Relaxed structures from a DFT study of Se on O's site in MoO3 (Pnma)

They can include metastable forms and reference structures, such as a clean host or a free molecule. Learned potentials proposed many of the starting structures, and made any amorphous part.

A periodic cell (Mo32O95Se, charge +6), relaxed in r2SCAN+rVV10 with forces of up to 0.39 eV/Å left:
128
Lattice="0 7.3568 -7.8071 0 -7.3568 -7.8071 -13.7642 0 0" pbc="T T T"
Mo -13.43 0.931 -14.566
Mo -5.439 0.926 -13.995
O -3.781 0.922 -13.849
O -6.001 -0.913 -13.686
O -0.947 -0.414 -13.671
O -9.933 -0.803 -13.612
O -7.75 0.928 -13.62
Mo -8.293 -0.902 -13.292
O -12.285 0.928 -13.307
O -3.028 -0.873 -11.957
O -3.03 2.713 -11.957
O -0.915 -2.701 -11.868
Mo -1.383 -0.872 -11.895
Mo -1.385 2.716 -11.892
O -5.696 -2.745 -11.784
O -5.655 0.929 -11.796
O -8.198 -0.942 -11.566
O -8.195 2.798 -11.566
O -12.725 -0.898 -11.549
O -12.721 2.741 -11.543
O -10.646 -2.84 -11.401
O -10.497 0.919 -11.364
O -0.83 0.925 -11.434
Mo -12.302 -2.775 -11.335
Mo -12.145 0.919 -11.232
Mo -5.384 -2.678 -10.083
Mo -5.43 0.928 -10.075
Mo -5.384 4.533 -10.082
O -3.726 -2.66 -10.006
O -3.727 4.51 -10.007
O -1.377 -4.437 -9.906
O -3.773 0.931 -9.916
O -6.03 -4.559 -9.773
O -1.216 -1.022 -9.833
O -6.002 -0.909 -9.777
O -6.007 2.766 -9.772
O -1.217 2.875 -9.834
O -9.955 -5.1 -9.668
O -7.944 -2.786 -9.741
O -7.866 0.927 -9.749
O -7.959 4.642 -9.739
O -12.658 -2.916 -9.632
O -12.658 4.764 -9.637
Mo -8.095 -4.578 -9.505
O -10.061 -0.886 -9.468
O -12.47 0.917 -9.503
O -10.064 2.735 -9.475
Mo -8.398 -0.875 -9.415
Mo -8.401 2.728 -9.416
Mo -1.64 -4.509 -8.206
Mo -1.638 6.36 -8.209
Mo -1.465 -0.922 -8.084
Mo -1.468 2.777 -8.083
O -1.301 -6.433 -8.038
O -3.276 -4.403 -7.993
O -3.111 -0.943 -7.96
O -3.113 2.797 -7.962
O -3.274 6.248 -7.996
O -5.666 -6.433 -7.92
O -5.652 -2.741 -7.927
O -5.709 0.925 -7.918
O -0.957 0.928 -7.897
O -5.655 4.601 -7.927
O -8.099 -4.647 -7.807
O -10.744 -2.981 -7.75
O -10.739 4.842 -7.756
O -8.095 6.501 -7.805
O -12.934 -4.877 -7.658
O -0.929 -2.816 -7.697
O -12.79 -0.965 -7.743
O -8.068 -0.922 -7.721
O -12.787 2.82 -7.748
O -8.074 2.777 -7.72
O -0.927 4.667 -7.696
O -12.934 6.728 -7.66
Mo -12.301 0.94 -7.557
Mo -12.374 -2.823 -7.467
Mo -12.37 4.697 -7.471
O -10.658 0.936 -7.433
Mo -5.461 -2.739 -6.189
Mo -5.462 0.926 -6.2
Mo -5.463 4.592 -6.189
O -3.804 0.925 -6.061
O -3.81 -2.745 -5.982
O -1.228 -0.875 -5.974
O -1.229 2.724 -5.974
O -3.812 4.597 -5.984
O -0.948 -5.098 -5.868
O -5.998 -4.591 -5.884
O -7.792 -2.776 -5.864
O -6.006 -0.907 -5.855
O -6.005 2.76 -5.86
O -7.796 4.631 -5.866
O -9.934 -4.692 -5.802
O -9.993 -1.053 -5.791
O -12.815 0.925 -5.815
O -7.88 0.926 -5.842
O -9.994 2.905 -5.777
O -12.488 -2.854 -5.737
O -12.48 4.705 -5.743
Mo -8.349 -0.934 -5.561
Mo -8.348 2.787 -5.561
Mo -8.293 -4.599 -5.485
Mo -1.512 -0.911 -4.254
Mo -1.51 2.755 -4.253
O -10.686 0.912 -4.176
O -0.918 -2.812 -4.064
O -3.161 -0.916 -4.131
O -3.159 2.765 -4.128
O -5.697 -2.762 -3.976
Mo -12.326 0.92 -3.987
O -5.622 0.928 -3.973
O -12.875 -0.897 -3.926
O -0.996 0.922 -3.862
O -12.873 2.745 -3.929
O -8.195 -0.923 -3.813
O -8.18 2.78 -3.815
O -10.645 -2.668 -3.596
Mo -12.3 -2.74 -3.532
Mo -5.405 0.928 -2.263
O -1.376 -1.075 -2.102
O -3.748 0.921 -2.081
O -6.04 -0.944 -1.971
O -12.206 0.937 -1.994
O -7.65 0.929 -1.996
O -9.96 -0.389 -1.848
Mo -8.096 -0.922 -1.697
Se -10.777 0.937 -1.081

A periodic cell (Mo32O95Se, charge +5, atomic moments summing to 0.9 μB), relaxed in r2SCAN+rVV10 with forces of up to 0.36 eV/Å left:
128
Lattice="0 7.3568 -7.8071 0 -7.3568 -7.8071 -13.7642 0 0" pbc="T T T"
Mo -13.425 0.924 -14.586
Mo -5.436 0.916 -13.998
O -3.779 0.918 -13.848
O -5.991 -0.924 -13.692
O -0.963 -0.428 -13.682
O -9.928 -0.812 -13.608
O -7.742 0.916 -13.625
Mo -8.288 -0.913 -13.301
O -12.287 0.922 -13.314
O -3.023 2.712 -11.951
O -0.924 -2.704 -11.869
O -3.025 -0.88 -11.949
Mo -1.376 -0.875 -11.906
Mo -1.375 2.711 -11.903
O -5.695 -2.755 -11.792
O -5.654 0.918 -11.799
O -8.182 -0.955 -11.574
O -8.192 2.791 -11.577
O -12.743 -0.904 -11.531
O -12.746 2.742 -11.528
O -10.644 -2.854 -11.429
Mo -12.302 -2.786 -11.361
O -10.482 0.92 -11.37
O -0.843 0.919 -11.442
Mo -12.134 0.918 -11.269
Mo -5.392 -2.694 -10.088
Mo -5.429 0.917 -10.077
Mo -5.389 4.527 -10.086
O -3.735 -2.67 -10.005
O -3.733 4.503 -10.006
O -1.377 -4.441 -9.898
O -3.772 0.917 -9.919
O -6.029 -4.572 -9.78
O -7.936 -2.801 -9.75
O -1.21 -1.031 -9.831
O -6.003 -0.92 -9.782
O -7.873 0.916 -9.756
O -6.003 2.753 -9.778
O -1.213 2.87 -9.833
O -9.95 -5.115 -9.67
O -7.937 4.634 -9.748
O -12.639 -2.908 -9.632
O -12.642 4.751 -9.633
Mo -8.115 -4.595 -9.512
O -10.057 -0.911 -9.492
O -12.47 0.919 -9.524
O -10.058 2.744 -9.486
Mo -8.397 -0.892 -9.427
Mo -8.398 2.722 -9.428
Mo -1.646 -4.513 -8.2
Mo -1.636 6.351 -8.201
Mo -1.448 -0.93 -8.086
Mo -1.448 2.767 -8.085
O -1.31 -6.436 -8.033
O -3.286 -4.407 -7.996
O -3.097 -0.95 -7.96
O -3.097 2.787 -7.958
O -3.276 6.241 -7.994
O -5.662 -6.442 -7.921
O -5.654 -2.751 -7.929
O -5.705 0.913 -7.924
O -0.946 0.92 -7.903
O -5.652 4.589 -7.93
O -8.09 -4.661 -7.812
O -8.096 6.496 -7.813
O -12.92 -4.896 -7.668
O -10.716 -2.961 -7.742
O -0.936 -2.828 -7.695
O -12.797 -0.993 -7.721
O -8.071 -0.936 -7.73
O -12.791 2.832 -7.723
O -8.066 2.77 -7.732
O -0.931 4.663 -7.695
O -10.721 4.813 -7.747
O -12.935 6.735 -7.663
Mo -12.254 0.918 -7.639
Mo -12.357 -2.823 -7.492
O -10.614 0.915 -7.484
Mo -12.359 4.663 -7.491
Mo -5.458 -2.748 -6.192
Mo -5.456 0.915 -6.203
Mo -5.457 4.581 -6.192
O -3.8 0.916 -6.065
O -3.807 -2.752 -5.986
O -1.229 -0.879 -5.973
O -1.228 2.717 -5.972
O -3.807 4.583 -5.986
O -0.957 -5.094 -5.879
O -5.994 -4.6 -5.887
O -7.792 -2.787 -5.877
O -5.999 -0.917 -5.861
O -7.872 0.916 -5.856
O -5.998 2.749 -5.866
O -7.789 4.622 -5.877
O -9.927 -4.717 -5.817
O -9.99 -1.058 -5.786
O -12.791 0.922 -5.838
O -9.989 2.897 -5.798
O -12.493 -2.887 -5.746
O -12.489 4.721 -5.743
Mo -8.348 -0.942 -5.572
Mo -8.347 2.776 -5.575
Mo -8.289 -4.609 -5.497
Mo -1.49 -0.915 -4.253
Mo -1.491 2.752 -4.252
O -10.676 0.922 -4.195
O -0.926 -2.818 -4.064
O -3.143 -0.922 -4.115
Mo -12.326 0.919 -4.086
O -3.144 2.759 -4.116
O -5.696 -2.772 -3.983
O -5.614 0.917 -3.983
O -12.899 -0.918 -3.92
O -0.99 0.918 -3.867
O -12.898 2.754 -3.91
O -8.169 -0.936 -3.827
O -8.177 2.769 -3.829
Mo -12.304 -2.733 -3.554
O -10.646 -2.666 -3.623
Mo -5.406 0.919 -2.271
O -1.372 -1.078 -2.092
O -3.751 0.915 -2.08
O -6.031 -0.951 -1.975
O -12.214 0.911 -2.016
O -7.643 0.92 -2.006
O -9.944 -0.407 -1.877
Mo -8.111 -0.93 -1.706
Se -10.822 0.91 -1.112

A periodic cell (Mo32O95Se, charge +4), relaxed in r2SCAN+rVV10 with forces of up to 0.15 eV/Å left:
128
Lattice="0 7.3568 -7.8071 0 -7.3568 -7.8071 -13.7642 0 0" pbc="T T T"
Mo -5.391 0.918 -13.953
O -1.235 -0.904 -13.794
O -9.824 -0.766 -13.778
O -3.735 0.92 -13.798
O -12.464 0.922 -13.713
O -5.957 -0.937 -13.634
O -7.656 0.916 -13.634
Mo -8.205 -0.918 -13.305
Mo -1.434 -0.923 -12.044
Mo -1.433 2.758 -12.042
O -3.085 -0.893 -11.87
O -3.084 2.729 -11.87
O -5.651 -2.753 -11.766
O -5.644 0.921 -11.772
O -0.861 0.917 -11.761
O -0.917 -2.752 -11.732
O -12.832 -0.914 -11.742
O -12.834 2.748 -11.733
O -8.219 -0.912 -11.588
O -10.668 0.917 -11.62
O -8.229 2.743 -11.589
O -10.651 -2.778 -11.525
Mo -12.315 -2.756 -11.4
Mo -12.317 0.916 -11.372
Mo -5.359 -2.7 -10.055
Mo -5.358 4.537 -10.056
Mo -5.422 0.921 -10.046
O -3.706 4.53 -9.951
O -3.707 -2.696 -9.948
O -1.219 -0.904 -9.853
O -3.772 0.924 -9.889
O -1.219 2.741 -9.854
O -5.991 -4.567 -9.771
O -1.276 -4.584 -9.796
O -7.939 -2.777 -9.76
O -5.991 -0.924 -9.756
O -5.996 2.763 -9.752
O -7.953 4.611 -9.76
O -12.57 -2.749 -9.68
O -12.49 0.912 -9.654
O -7.815 0.918 -9.728
O -12.57 4.594 -9.68
O -10.027 -0.843 -9.536
O -10.033 2.675 -9.532
Mo -8.089 -4.573 -9.442
Mo -8.376 -0.88 -9.396
Mo -8.381 2.716 -9.394
O -9.892 -5.131 -9.213
Mo -1.58 -4.495 -8.094
Mo -1.465 -0.891 -8.132
Mo -1.464 2.729 -8.133
Mo -1.581 6.333 -8.095
Se -10.126 -6.439 -7.993
O -3.236 -4.494 -7.98
O -3.12 -0.907 -7.979
O -3.119 2.746 -7.978
O -3.237 6.33 -7.983
O -5.608 -6.441 -7.874
O -5.637 -2.743 -7.89
O -5.684 0.917 -7.883
O -5.635 4.58 -7.89
O -0.963 -6.438 -7.823
O -12.78 -4.609 -7.839
O -7.832 -4.549 -7.762
O -0.928 -2.746 -7.804
O -12.838 -0.911 -7.807
O -0.913 0.919 -7.811
O -12.836 2.746 -7.814
O -0.927 4.584 -7.804
O -12.774 6.447 -7.831
O -7.833 6.383 -7.763
O -10.636 -2.765 -7.711
O -8.103 -0.931 -7.688
O -8.105 2.764 -7.687
O -10.634 4.594 -7.711
Mo -12.793 -6.438 -7.577
O -10.64 0.915 -7.582
Mo -12.29 -2.713 -7.519
Mo -12.298 0.918 -7.475
Mo -12.289 4.547 -7.519
Mo -5.417 -2.726 -6.154
Mo -5.425 0.918 -6.162
Mo -5.416 4.562 -6.155
O -9.821 -4.766 -5.987
O -1.232 -4.614 -5.984
O -3.767 -2.724 -5.979
O -3.772 0.918 -6.025
O -3.766 4.558 -5.979
O -1.239 -0.911 -5.948
O -1.237 2.749 -5.946
O -5.963 -4.584 -5.831
O -12.507 -2.769 -5.8
O -7.788 -2.753 -5.793
O -5.981 -0.911 -5.82
O -12.577 0.921 -5.759
O -7.833 0.919 -5.801
O -5.982 2.747 -5.821
O -12.505 4.596 -5.8
O -7.786 4.589 -5.793
O -9.994 -0.948 -5.72
O -9.995 2.785 -5.718
Mo -8.205 -4.604 -5.5
Mo -8.352 -0.916 -5.5
Mo -8.353 2.753 -5.499
Mo -1.451 -0.916 -4.227
Mo -1.451 2.753 -4.225
O -5.651 -2.77 -3.96
O -3.106 -0.907 -4.042
O -5.609 0.918 -3.961
O -3.106 2.744 -4.04
O -0.917 -2.768 -3.925
O -12.857 -0.927 -3.905
O -0.917 0.918 -3.888
O -12.855 2.761 -3.897
O -10.682 0.913 -3.785
O -10.653 -2.745 -3.724
O -8.22 -0.895 -3.744
O -8.223 2.729 -3.742
Mo -12.317 -2.767 -3.594
Mo -12.338 0.916 -3.624
Mo -5.388 0.916 -2.248
O -3.737 0.917 -2.063
O -5.991 -0.957 -1.967
O -1.276 -0.934 -1.99
O -12.562 0.913 -1.875
O -7.621 0.917 -1.92
Mo -8.096 -0.949 -1.636
O -9.896 -0.396 -1.41

A periodic cell (Mo32O95Se, charge +1, atomic moments summing to 0.9 μB), relaxed in r2SCAN+rVV10 with forces of up to 0.22 eV/Å left:
128
Lattice="0 7.3568 -7.8071 0 -7.3568 -7.8071 -13.7642 0 0" pbc="T T T"
Mo -5.396 0.882 -13.982
O -3.746 0.975 -13.782
O -5.867 -0.95 -13.686
O -1.273 -0.896 -13.734
O -7.674 0.856 -13.698
O -12.627 0.94 -13.555
O -9.905 -0.994 -13.495
Mo -8.244 -0.986 -13.354
Mo -1.482 -0.914 -12.005
Mo -1.475 2.773 -12.004
O -5.577 -2.755 -11.812
O -3.139 -0.911 -11.84
O -5.639 0.926 -11.808
O -3.13 2.775 -11.823
O -0.951 -2.751 -11.707
O -12.9 -0.902 -11.683
O -0.939 0.93 -11.7
O -8.26 2.74 -11.723
O -12.893 2.759 -11.675
O -8.02 -0.927 -11.635
O -10.724 0.927 -11.572
O -10.696 -2.729 -11.544
Mo -12.352 -2.745 -11.379
Mo -12.377 0.924 -11.337
Mo -5.37 -2.74 -10.086
Mo -5.408 0.929 -10.081
Mo -5.416 4.589 -10.086
O -3.717 -2.731 -9.893
O -3.754 0.955 -9.917
O -3.76 4.576 -9.934
O -5.891 -4.593 -9.802
O -1.303 -4.555 -9.822
O -7.708 -2.726 -9.806
O -5.917 -0.907 -9.77
O -1.26 -0.895 -9.824
O -7.791 0.933 -9.783
O -5.99 2.758 -9.787
O -1.241 2.762 -9.823
O -7.812 4.585 -9.793
O -9.869 -4.529 -9.733
O -12.582 -2.726 -9.654
O -12.549 4.6 -9.66
O -9.953 -0.932 -9.636
O -12.555 0.923 -9.616
O -9.98 2.753 -9.599
Mo -8.209 -4.556 -9.548
Mo -8.298 -0.906 -9.468
Mo -8.323 2.762 -9.44
Mo -1.537 -4.54 -8.104
Mo -1.502 -0.884 -8.102
Mo -1.484 2.748 -8.102
Mo -1.519 6.4 -8.101
O -5.597 -6.438 -7.899
O -3.194 -4.58 -7.934
O -5.636 -2.768 -7.899
O -3.159 -0.869 -7.943
O -5.645 0.916 -7.901
O -3.141 2.725 -7.948
O -5.613 4.566 -7.906
O -3.177 6.42 -7.929
O -0.993 -6.425 -7.834
O -7.98 -4.579 -7.814
O -13.027 -4.525 -7.794
O -1.017 -2.717 -7.779
O -12.875 -0.904 -7.77
O -0.927 0.93 -7.782
O -12.874 2.768 -7.775
O -0.986 4.583 -7.776
O -12.974 6.404 -7.783
O -8.006 6.405 -7.761
O -8.083 -0.924 -7.742
O -8.089 2.756 -7.722
O -10.72 -2.837 -7.635
O -10.68 0.934 -7.613
O -10.7 4.646 -7.643
Mo -12.664 -6.411 -7.454
Se -10.279 -6.204 -7.5
Mo -12.378 -2.742 -7.47
Mo -12.358 4.606 -7.465
Mo -12.338 0.933 -7.445
Mo -5.432 -2.747 -6.174
Mo -5.402 0.904 -6.178
Mo -5.359 4.555 -6.184
O -9.902 -5.068 -6.104
O -3.78 -2.782 -5.99
O -3.748 0.895 -6.018
O -3.704 4.543 -6.026
O -6.055 -4.607 -5.862
O -1.283 -4.597 -5.927
O -7.831 -2.774 -5.891
O -5.96 -0.935 -5.869
O -1.239 -0.884 -5.919
O -7.792 0.901 -5.873
O -5.921 2.735 -5.867
O -1.235 2.741 -5.917
O -7.719 4.569 -5.876
O -12.596 -2.743 -5.739
O -9.998 -0.925 -5.73
O -12.57 0.934 -5.722
O -9.956 2.779 -5.682
O -12.578 4.595 -5.735
Mo -8.159 -4.661 -5.618
Mo -8.344 -0.938 -5.569
Mo -8.297 2.73 -5.575
Mo -1.466 -0.906 -4.197
Mo -1.472 2.756 -4.196
O -5.67 -2.78 -4.003
O -3.124 -0.914 -4.045
O -5.617 0.895 -4.006
O -3.131 2.74 -4.048
O -0.932 -2.746 -3.897
O -7.993 2.755 -3.86
O -10.682 -2.794 -3.776
O -12.861 -0.901 -3.843
O -8.112 -0.938 -3.839
O -10.675 0.928 -3.769
O -0.926 0.926 -3.845
O -12.872 2.757 -3.834
Mo -12.34 -2.758 -3.579
Mo -12.324 0.929 -3.545
Mo -5.388 0.912 -2.283
O -3.733 0.899 -2.108
O -5.935 -0.935 -1.972
O -1.284 -0.943 -2.012
O -7.718 0.917 -1.986
O -12.456 0.928 -1.787
Mo -8.275 -0.91 -1.673
O -9.947 -0.783 -1.745

A periodic cell (Mo32O95Se, charge +1, atomic moments summing to 0.8 μB), relaxed in r2SCAN+rVV10 with forces of up to 0.27 eV/Å left:
128
Lattice="0 7.3568 -7.8071 0 -7.3568 -7.8071 -13.7642 0 0" pbc="T T T"
Mo -5.396 0.922 -13.975
O -1.292 -0.909 -13.77
O -3.742 0.949 -13.796
O -5.902 -0.926 -13.66
O -7.72 0.904 -13.67
O -12.563 0.902 -13.626
O -9.859 -0.981 -13.512
Mo -8.201 -0.949 -13.307
Mo -1.488 -0.925 -12.039
Mo -1.478 2.755 -12.041
O -3.143 -0.905 -11.857
O -3.133 2.756 -11.862
O -5.586 -2.748 -11.798
O -5.645 0.942 -11.794
O -0.966 -2.763 -11.746
O -12.904 -0.921 -11.729
O -0.929 0.914 -11.738
O -12.879 2.743 -11.722
O -10.703 -2.739 -11.569
O -8.028 -0.905 -11.591
O -10.714 0.894 -11.603
O -8.151 2.743 -11.635
Mo -12.36 -2.761 -11.417
Mo -12.369 0.907 -11.391
Mo -5.365 -2.726 -10.073
Mo -5.411 0.937 -10.069
Mo -5.412 4.588 -10.074
O -1.297 -4.578 -9.86
O -3.711 -2.723 -9.899
O -1.259 -0.918 -9.856
O -3.756 0.95 -9.916
O -1.261 2.74 -9.855
O -3.757 4.592 -9.933
O -5.887 -4.577 -9.774
O -7.718 -2.721 -9.785
O -5.921 -0.898 -9.763
O -5.979 2.775 -9.758
O -7.864 4.612 -9.777
O -9.887 -4.548 -9.687
O -12.597 -2.753 -9.694
O -12.559 0.904 -9.668
O -7.789 0.931 -9.741
O -12.607 4.587 -9.703
O -9.955 -0.927 -9.606
O -9.999 2.728 -9.593
Mo -8.225 -4.537 -9.496
Mo -8.301 -0.9 -9.431
Mo -8.343 2.759 -9.442
Mo -1.528 -4.568 -8.139
Mo -1.496 -0.914 -8.134
Mo -1.508 2.724 -8.134
Mo -1.542 6.383 -8.135
O -3.185 -4.583 -7.965
O -3.153 -0.897 -7.971
O -3.166 2.711 -7.978
O -3.199 6.411 -7.953
O -5.608 -6.443 -7.893
O -0.992 -6.445 -7.863
O -5.638 -2.739 -7.895
O -5.653 0.914 -7.893
O -5.629 4.599 -7.899
Se -10.335 -6.575 -7.816
O -12.977 -4.577 -7.843
O -8.026 -4.562 -7.765
O -0.989 -2.75 -7.815
O -12.876 -0.93 -7.809
O -0.941 0.908 -7.818
O -12.886 2.746 -7.822
O -1.014 4.563 -7.811
O -13.021 6.376 -7.835
O -7.931 6.416 -7.753
O -10.712 -2.83 -7.687
O -8.078 -0.931 -7.708
O -8.094 2.777 -7.721
O -10.73 4.661 -7.715
O -10.686 0.919 -7.645
Mo -12.629 -6.465 -7.536
Mo -12.368 -2.776 -7.513
Mo -12.346 0.906 -7.502
Mo -12.384 4.578 -7.514
Mo -5.424 -2.75 -6.168
Mo -5.412 0.904 -6.17
Mo -5.381 4.577 -6.174
O -1.274 -4.619 -5.963
O -3.77 -2.756 -5.995
O -1.254 -0.916 -5.956
O -3.757 0.888 -6.017
O -1.27 2.731 -5.953
O -3.725 4.565 -6.021
O -5.972 -4.592 -5.868
O -7.801 0.909 -5.854
O -5.928 2.747 -5.868
O -9.926 -4.76 -5.839
O -12.575 -2.779 -5.781
O -7.811 -2.763 -5.83
O -9.993 -0.932 -5.757
O -5.974 -0.924 -5.839
O -12.592 0.918 -5.779
O -12.582 4.585 -5.785
O -7.711 4.587 -5.843
O -9.955 2.8 -5.696
Mo -8.27 -4.619 -5.556
Mo -8.298 2.75 -5.558
Mo -8.346 -0.925 -5.543
Mo -1.488 -0.925 -4.235
Mo -1.495 2.747 -4.229
O -3.146 -0.927 -4.078
O -3.152 2.738 -4.062
O -5.667 -2.769 -3.987
O -5.624 0.92 -3.991
O -0.947 -2.769 -3.934
O -12.889 -0.929 -3.919
O -0.958 0.91 -3.904
O -12.891 2.752 -3.904
O -8.196 -0.902 -3.796
O -10.703 0.912 -3.783
O -8.027 2.758 -3.839
O -10.686 -2.742 -3.746
Mo -12.351 -2.765 -3.615
Mo -12.363 0.914 -3.626
Mo -5.393 0.937 -2.269
O -3.737 0.887 -2.102
O -1.315 -0.96 -2.047
O -5.981 -0.925 -1.979
O -12.59 0.893 -1.891
O -7.685 0.946 -1.948
Mo -8.196 -0.889 -1.647
O -9.935 -0.516 -1.535

A periodic cell (Mo32O95Se, charge +1, atomic moments summing to 0.9 μB), relaxed in r2SCAN+rVV10 with forces of up to 0.20 eV/Å left:
128
Lattice="0 7.3568 -7.8071 0 -7.3568 -7.8071 -13.7642 0 0" pbc="T T T"
Mo -5.387 0.954 -13.982
O -9.894 -0.453 -13.913
O -3.737 0.864 -13.787
O -6.046 -0.914 -13.664
O -1.282 -0.919 -13.735
O -7.666 0.98 -13.7
O -12.621 0.905 -13.553
Mo -8.153 -0.86 -13.427
Mo -1.472 -0.932 -12.004
Mo -1.477 2.754 -12.006
O -5.664 -2.751 -11.811
O -3.126 -0.934 -11.821
O -5.628 0.914 -11.809
O -3.135 2.747 -11.844
O -0.931 -2.769 -11.708
O -12.89 -0.92 -11.677
O -8.252 -0.903 -11.725
O -0.934 0.91 -11.697
O -12.895 2.742 -11.678
O -10.679 -2.725 -11.575
O -10.721 0.909 -11.575
O -8.006 2.761 -11.635
Mo -12.338 -2.759 -11.384
Mo -12.373 0.915 -11.337
Mo -5.408 -2.756 -10.087
Mo -5.397 0.907 -10.082
Mo -5.361 4.575 -10.089
O -3.752 -2.748 -9.937
O -3.743 0.884 -9.919
O -3.708 4.569 -9.897
O -5.93 -4.588 -9.772
O -1.284 -4.571 -9.82
O -7.802 -2.75 -9.794
O -5.979 -0.924 -9.795
O -1.236 -0.927 -9.822
O -7.78 0.902 -9.783
O -5.907 2.742 -9.767
O -1.261 2.736 -9.825
O -7.699 4.561 -9.808
O -12.553 -2.756 -9.659
O -12.583 4.572 -9.653
O -9.938 -4.737 -9.553
O -9.97 -0.915 -9.603
O -12.548 0.912 -9.615
O -9.944 2.765 -9.634
Mo -8.265 -4.611 -9.479
Mo -8.289 2.74 -9.469
Mo -8.314 -0.926 -9.442
Mo -1.514 -4.561 -8.101
Mo -1.481 -0.91 -8.102
Mo -1.498 2.724 -8.102
Mo -1.529 6.379 -8.105
O -3.139 -0.889 -7.952
O -5.592 -6.448 -7.899
O -3.171 -4.586 -7.925
O -5.603 -2.724 -7.907
O -5.633 0.914 -7.902
O -3.155 2.707 -7.939
O -5.625 4.609 -7.902
O -3.187 6.418 -7.939
O -0.984 -6.448 -7.836
O -12.968 -4.565 -7.785
O -8.001 -4.567 -7.758
O -0.981 -2.745 -7.773
O -12.868 -0.928 -7.772
O -0.925 0.909 -7.785
O -12.871 2.744 -7.775
O -1.012 4.556 -7.777
O -13.02 6.366 -7.789
O -7.97 6.412 -7.815
O -8.081 -0.92 -7.724
O -8.071 2.762 -7.742
O -10.695 -2.81 -7.648
O -10.676 0.906 -7.607
O -10.714 4.671 -7.636
Se -10.271 -6.669 -7.502
Mo -12.655 -6.462 -7.453
Mo -12.352 -2.765 -7.466
Mo -12.372 4.581 -7.471
Mo -12.334 0.908 -7.445
Mo -5.351 -2.718 -6.184
Mo -5.392 0.931 -6.178
Mo -5.425 4.586 -6.176
O -3.695 -2.705 -6.026
O -3.738 0.936 -6.017
O -3.773 4.626 -5.989
O -5.857 -4.57 -5.885
O -1.265 -4.623 -5.927
O -7.712 -2.731 -5.876
O -5.913 -0.898 -5.863
O -1.235 -0.9 -5.917
O -7.786 0.935 -5.874
O -1.233 2.723 -5.92
O -5.95 2.771 -5.877
O -7.822 4.612 -5.891
O -9.898 -4.522 -5.683
O -12.57 -2.761 -5.736
O -9.95 -0.942 -5.682
O -12.573 0.911 -5.723
O -9.99 2.767 -5.732
O -12.587 4.579 -5.739
Mo -8.291 -0.895 -5.575
Mo -8.335 2.773 -5.57
Mo -8.236 -4.534 -5.547
Mo -1.468 -0.915 -4.196
Mo -1.463 2.747 -4.198
O -3.122 2.75 -4.051
O -5.569 -2.772 -4.008
O -3.127 -0.901 -4.045
O -5.608 0.947 -4.006
O -0.948 -2.764 -3.903
O -7.989 -0.917 -3.86
O -12.869 -0.917 -3.839
O -10.672 0.911 -3.773
O -0.923 0.915 -3.845
O -12.86 2.743 -3.842
O -8.103 2.774 -3.841
O -10.693 -2.787 -3.732
Mo -12.349 -2.77 -3.571
Mo -12.321 0.912 -3.546
Mo -5.381 0.924 -2.283
O -3.727 0.938 -2.106
O -1.293 -0.962 -2.016
O -5.884 -0.929 -2.002
O -7.712 0.918 -1.984
O -9.862 -0.995 -1.924
O -12.453 0.909 -1.79
Mo -8.203 -0.967 -1.742
